Calculated properties

## tetragonal GaAgS₂, +2.4% strain applied along the [110] axis
MACE-MPA-0 (machine-learned potential) results
remark: without LO-TO splitting
maximum zone-center phonon frequency (no LO-TO splitting): 325 1/cm
measured: unstrained GaAgS2 (I-42d): highest zone-centre phonon = 368 cm⁻¹ (a transverse E mode)

## Cs2KYCl6 (Fm-3m), on the lattice of Cs2KScCl6
DFT-HSE06 results
computed minimum vertical band gap: 6.687 eV

## TaV3N4 (Cmm2)
DFT-PBEsol results
near-Fermi-level density of states (DOS, window half-width ≈ 0.2 eV): 0.127 states/eV per atom
shear modulus (VRH average): 260.2 GPa
isotropic Young's modulus in the Voigt–Reuss–Hill (VRH) scheme: 627.3 GPa
Poisson's ratio (Voigt–Reuss–Hill average): 0.205
longitudinal sound speed in the polycrystalline material: 8.824 km s⁻¹
polycrystalline transverse sound velocity: 5.374 km s⁻¹

## B20 GaPd
DFT-r2SCAN results
electron-phonon interaction constant lambda: 0.271
electron mean free path at 300 K: 12.13 nm

## Cd₄BeS₅ (I4̄m2)
DFT-HSE06 results
computed minimum vertical band gap: 2.409 eV

## Ga₃AlP₂AsSb (Pmm2)
DFT-r2SCAN results
atomic volume: 22.9 Å^3/atom

## HgCu₂SiSe₄ (I4̄2m), (001) in-plane biaxial strain of -4.5%
PET-OMAD-S (machine-learned potential) results
strain energy per atom: 21.43 meV atom⁻¹
average in-plane stress (tensile positive): -3.567 GPa

## VPt3 (Pm-3m), +2% uniaxial strain along [111], other dimensions held
PET-OMat-S (machine-learned potential) results
strain energy per atom: 6.828 meV atom⁻¹
uniaxial stress (tension positive): 7.247 GPa

## Ba2CaSb2 (P-3m1)
vdW-DF-cx results
K_0: 30 GPa

## FeB-type ZrGe
DFT-r2SCAN results
atomic volume: 18.8 Å^3/atom

## Sr₃BrCl₅ (Amm2), fixed Ba₃BrCl₅ cell
optB88-vdW results
computed band-gap energy: 4.47 eV

## Ba2HFI2 (P-4m2)
DFT-PBEsol results
remark: without LO-TO splitting
maximum zone-center phonon frequency (no LO-TO splitting): 761 1/cm

## NaSbSe2 (R-3m)
DFT-HSE06 results
remark: without LO-TO splitting
maximum zone-center phonon frequency (no LO-TO splitting): 196 1/cm

## CuMgCa (P4/nmm)
DFT-r2SCAN results
resistivity ρ at 300 K: 8.9 micro-ohm cm

## CuHf₂As₄ (P4̄m2)
DFT-PBEsol results
atomic volume: 17.7 Å^3/atom

## Rb3HCl2 (P-3m1)
GAM results
hole effective mass (harmonic mean over directions): 6.367 m_e
shear modulus (VRH average): 7.96 GPa
isotropic Young's modulus in the Voigt–Reuss–Hill (VRH) scheme: 20.21 GPa
elastic tensor component C11: 23.59 GPa
elastic tensor component C12: 9.08 GPa